Electron-phonon coupling, by material and method

full-Heusler MgPd2Sb. Calculations give 0.8 with r2SCAN, 0.8 with linear response in r2SCAN and 0.68 with PBEsol+SOC. Experiment gives 0.56 (full Heusler (MnCu2Al type), ceramic, by McMillan's formula, heat capacity with inverted McMillan formula).

beta-Sn (I41/amd). Calculations give 0.787 with r2SCAN, 0.776 with PBEsol, 0.79 with Eliashberg theory (on r2SCAN's linear response, with PBEsol's spin-orbit correction) and 0.77 with PBEsol+SOC. Measurements give 0.72 (inversion of superconducting tunnelling spectra), 0.6 (by McMillan's formula, inverted McMillan formula from Tc and the Debye temperature), 0.71 (point-contact (transport-like) lambda, free-electron model, point-contact spectroscopy) and 0.7.

La3Se4 (I-43d). Calculations give 1.56 with r2SCAN. Measurements give 0.87 (by McMillan's formula, Tc and heat capacity).

SrSnP (P4/nmm). Calculations give 0.481 with PBEsol, 0.59 with r2SCAN, 0.46 with PBEsol+SOC, 0.48 with linear response in PBEsol and 0.59 with linear response in r2SCAN. Experiment gives 0.55 (tetragonal CaGaN type, single crystal, by McMillan's formula, heat capacity with inverted McMillan formula).

BaSn5 (P6/mmm). Calculations give 0.83 with PBEsol+SOC and 0.82 with linear response in PBEsol. In the lab it is 0.77 (single crystal, by McMillan's formula, McMillan equation with mu* = 0.15) and 0.65 (single crystal, by McMillan's formula, McMillan equation with mu* = 0.10).

body-centered cubic K. Calculations give 0.125 with PBEsol and 0.099 with r2SCAN. Experiment gives 0.13 (empirical, from tunnelling, Tc and specific heat).

YbBi2 (Cmcm). Calculations give 0.31 with linear response in PBEsol. Experiment gives 0.5 (by McMillan's formula, from Tc and Debye temperature).

CaGe3 (I4/mmm). Calculations give 0.98 with linear response in r2SCAN and 0.98 with r2SCAN. In the lab it is 0.72 (by McMillan's formula, McMillan formula).